Ca7Ni4Ge13 (space group P4/m) | GGA-PBE | highest spin magnetic moment among all atomic sites: 0.000 μB
RbFeMo2O8 (space group P-3m1), +3% uniaxial strain along [1-100], other dimensions held | LDA | highest spin magnetic moment among all atomic sites: 0.890 μB | total energy per atom referenced to zero strain: 5.188 meV/atom | longitudinal stress in uniaxial tension (+) or compression (−): 3.946 GPa [measured: unstrained RbFeMo2O8 (P-3): ordered moment = 3.9 μB (for Fe)]
CrBr3, sheet | r²SCAN | highest spin magnetic moment among all atomic sites: 3.050 μB
SrCoGe (space group P212121) | GGA-PBE | highest spin magnetic moment among all atomic sites: 0.560 μB
K2LiFeF6 (space group P-3m1) | r²SCAN | highest spin magnetic moment among all atomic sites: 4.233 μB
Ce2NiZrO6 (space group Fm-3m) | GGA-PBE (remark: doubtful) | highest spin magnetic moment among all atomic sites: 1.102 μB
AgCrS2 (space group R3m), +2% uniaxial strain along [0001] | r²SCAN | highest spin magnetic moment among all atomic sites: 3.036 μB | total energy per atom referenced to zero strain: 2.995 meV/atom | longitudinal stress in uniaxial tension (+) or compression (−): 2.675 GPa [measured: unstrained AgCrS2 (R3m): ordered moment = 2.66 μB (for Cr, 1.5 K, neutron powder diffraction)]
Ag2MnTlF7 (space group Imma) | PBE+U | highest spin magnetic moment among all atomic sites: 4.610 μB
CoCu3 (space group Cmmm), -1.5% biaxial strain in the (001) plane | GGA-PBEsol | highest spin magnetic moment among all atomic sites: 1.289 μB | total energy per atom referenced to zero strain: 5.634 meV/atom | ⟨σ∥⟩ (tension positive): -5.294 GPa
GdMo4Si2 (space group P42/mnm) | PBE+U | highest spin magnetic moment among all atomic sites: 6.910 μB
La3FeAl2O9 (space group P4/mmm) | WC (remark: doubtful) | highest spin magnetic moment among all atomic sites: 2.121 μB
HfVTi2O8 (space group Cmm2) | GGA-PBEsol | highest spin magnetic moment among all atomic sites: 0.883 μB
Na2Mn2AsSb (space group P4mm), -2.25% biaxial strain in the (001) plane | LAK | highest spin magnetic moment among all atomic sites: 3.901 μB
PdNiAg2 (space group Pmmm), +0.8% biaxial strain in the (010) plane | RPBE | highest spin magnetic moment among all atomic sites: 0.455 μB | total energy per atom referenced to zero strain: 0.543 meV/atom | ⟨σ∥⟩ (tension positive): 0.642 GPa
PbVO3 (space group P4mm), spins alternating (110) planes | r²SCAN | highest spin magnetic moment among all atomic sites: 0.979 μB
FeCoC2O6 (space group P-1) | r²SCAN | highest spin magnetic moment among all atomic sites: 3.670 μB